Computed values

- monoclinic lead metavanadate (PbV₂O₆) [C2/m]: HSEsol calculated E_g^dir 3.351 eV; vs expt.: PbV2O6 (Pnma): band gap = 2.6 eV
- cubic Ag₃NbSe₄ [P4̄3m]: DD-PBE0 calculated E_g^dir 2.931 eV
- CdBiSbF8 [Cm], on the lattice of MgBiSbF8: r2SCAN+D3(BJ) calculated E_g^dir 4.965 eV
- r-boron nitride [R3m], biaxial ε_∥ = -1%, (0001) plane: DD-RSH-CAM calculated E_g^dir 7.399 eV; vs expt.: BN (hexagonal (layered), P63/mmc): smallest direct gap = 6.42 eV (film, 300 K, photocurrent excitation spectroscopy)